DFT results

Calculations on InGa3B2N6 in P3m1 with PET-OMAD-S (machine-learned potential) yield a volume of 10 Å³/atom. With GGA-PBEsol, we obtain for TaNb₇C₈ in P2/m a volume of 11 Å³/atom. Calculations on cubic Sr₂NiWO₆ in Fm3̄m ((111)-plane biaxial strain: -2.4%) with MACE-MPA-0 (machine-learned potential) yield a volume of 12 Å³/atom. Experimentally, unstrained Sr2NiWO6 (I4/m) has a volume of 12.22 Å³/atom (diffraction). Calculations on HfNb2C3 in C2/m (C2/m order with 39% unlike pairs) with PET-OMAD-S (machine-learned potential) yield a volume of 11 Å³/atom.